Ba2ScAuS6 [Fm-3m, cubic]; MACE-MPA-0 (machine-learned potential) (remark: without LO-TO splitting); highest phonon wavenumber at q = 0 (without LO–TO splitting) 358 1/cm
MgCr2TaO6 [R3]; CHGNet 0.3.0 (machine-learned potential) (remark: without LO-TO splitting); highest phonon wavenumber at q = 0 (without LO–TO splitting) 617 1/cm
In4Se3S2 [C2/m, monoclinic]; PET-OMat-S (machine-learned potential) (remark: without LO-TO splitting); highest phonon wavenumber at q = 0 (without LO–TO splitting) 232 1/cm
wurtzite lithium bromide, under an applied pressure of 4.5 GPa; GGA-PBEsol (remark: without LO-TO splitting); highest phonon wavenumber at q = 0 (without LO–TO splitting) 401 1/cm [experiment: LiBr (Fm-3m): highest zone-centre phonon = 171 cm⁻¹ (film, 295 K, far-infrared transmission minimum)]
Cs3H2F [P-3m1]; PBEsol+D3 (remark: without LO-TO splitting); highest phonon wavenumber at q = 0 (without LO–TO splitting) 742 1/cm
Co2Zn2Ni3 [R3m]; SevenNet-l3i5 (machine-learned potential) (remark: without LO-TO splitting); highest phonon wavenumber at q = 0 (without LO–TO splitting) 319 1/cm
CoAgInBi [Pmn2_1, orthorhombic]; PET-OMat-S (machine-learned potential) (remark: without LO-TO splitting); highest phonon wavenumber at q = 0 (without LO–TO splitting) 190 1/cm
CuCd2AlTe4 [I-42m]; GGA-PBEsol (remark: without LO-TO splitting); highest phonon wavenumber at q = 0 (without LO–TO splitting) 295 1/cm
Sr6SnSiO2 [P4/mmm, tetragonal]; SevenNet-l3i5 (machine-learned potential) (remark: without LO-TO splitting); highest phonon wavenumber at q = 0 (without LO–TO splitting) 267 1/cm
NbNi5Pd3 [Imm2, orthorhombic]; MACE-MPA-0 (machine-learned potential) (remark: without LO-TO splitting); highest phonon wavenumber at q = 0 (without LO–TO splitting) 229 1/cm
Al3N2As [I-4m2, tetragonal], biaxial ε∥ = -0.75%, (001) plane; PET-OMAD-S (machine-learned potential) (remark: without LO-TO splitting); highest phonon wavenumber at q = 0 (without LO–TO splitting) 604 1/cm
Au2MoO4 [Fd-3m]; GGA-PBEsol (remark: without LO-TO splitting); highest phonon wavenumber at q = 0 (without LO–TO splitting) 793 1/cm
Fe2Pd9Cu [P4/mmm, tetragonal]; PET-OMat-S (machine-learned potential) (remark: without LO-TO splitting); highest phonon wavenumber at q = 0 (without LO–TO splitting) 212 1/cm
EuNiSn3 [I4mm]; PET-OMat-S (machine-learned potential) (remark: without LO-TO splitting); highest phonon wavenumber at q = 0 (without LO–TO splitting) 226 1/cm
L12 TiPd3 [Pm-3m, cubic], biaxial ε∥ = -2.4%, (111) plane; r²SCAN (remark: without LO-TO splitting); highest phonon wavenumber at q = 0 (without LO–TO splitting) 251 1/cm
Y4Li4Se3STe4 [Pm, monoclinic]; GGA-PBEsol (remark: without LO-TO splitting); highest phonon wavenumber at q = 0 (without LO–TO splitting) 331 1/cm
CdZn5S4Te2 [R3]; Stillinger-Weber (force field) (remark: without LO-TO splitting); highest phonon wavenumber at q = 0 (without LO–TO splitting) 437 1/cm
C12H16HgN2S8 [C2/m, monoclinic]; PET-OMAD-S+D3(BJ) (machine-learned potential) (remark: without LO-TO splitting); highest phonon wavenumber at q = 0 (without LO–TO splitting) 3086 1/cm
TaVNi8 [Pmmm, orthorhombic]; SevenNet-l3i5 (machine-learned potential) (remark: without LO-TO splitting); highest phonon wavenumber at q = 0 (without LO–TO splitting) 258 1/cm
InAlO3 [R3c], -0.5% biaxial strain in the (0001) plane; r²SCAN (remark: without LO-TO splitting); highest phonon wavenumber at q = 0 (without LO–TO splitting) 705 1/cm
Ta2Ru3IrCo2 [Pmm2]; SevenNet-0 (machine-learned potential) (remark: without LO-TO splitting); highest phonon wavenumber at q = 0 (without LO–TO splitting) 190 1/cm
Cd7S5SeTe [R3m, rhombohedral]; PET-OMat-S (machine-learned potential) (remark: without LO-TO splitting); highest phonon wavenumber at q = 0 (without LO–TO splitting) 277 1/cm
Zr2TaSb [P4/mmm]; PET-OMat-S (machine-learned potential) (remark: without LO-TO splitting); highest phonon wavenumber at q = 0 (without LO–TO splitting) 194 1/cm
Ca3Al2S5Se [R3, rhombohedral]; SevenNet-l3i5 (machine-learned potential) (remark: without LO-TO splitting); highest phonon wavenumber at q = 0 (without LO–TO splitting) 472 1/cm
Sr2Cu2BiSb [P-4m2, tetragonal]; SevenNet-0 (machine-learned potential) (remark: without LO-TO splitting); highest phonon wavenumber at q = 0 (without LO–TO splitting) 124 1/cm
SrMg6Zn4 [P-6m2, hexagonal]; GGA-PBEsol (remark: without LO-TO splitting); highest phonon wavenumber at q = 0 (without LO–TO splitting) 271 1/cm
Pb3Zn3SeTe5 [P3m1]; PET-MAD-S 1.6 (machine-learned potential) (remark: without LO-TO splitting); highest phonon wavenumber at q = 0 (without LO–TO splitting) 193 1/cm
Cd4ZnHgS6 [P1]; Stillinger-Weber (force field) (remark: without LO-TO splitting); highest phonon wavenumber at q = 0 (without LO–TO splitting) 419 1/cm
Ag2LaSbTe3S [Pm]; PET-OMat-S+D3(BJ) (machine-learned potential) (remark: without LO-TO splitting); highest phonon wavenumber at q = 0 (without LO–TO splitting) 227 1/cm
TiCr2TaC2 [P6_3/mmc, hexagonal]; PET-OMat-S (machine-learned potential) (remark: without LO-TO splitting); highest phonon wavenumber at q = 0 (without LO–TO splitting) 647 1/cm
MnFePd2 [I4/mmm, tetragonal]; GGA-PBEsol (remark: not the ground state; doubtful: it relaxed to a cell whose proportions differ from the given one's by over 8%; without LO-TO splitting); highest phonon wavenumber at q = 0 (without LO–TO splitting) 245 1/cm
Hg3RbNa2BiAs [P3m1, trigonal]; PET-MAD-S 1.6 (machine-learned potential) (remark: without LO-TO splitting); highest phonon wavenumber at q = 0 (without LO–TO splitting) 176 1/cm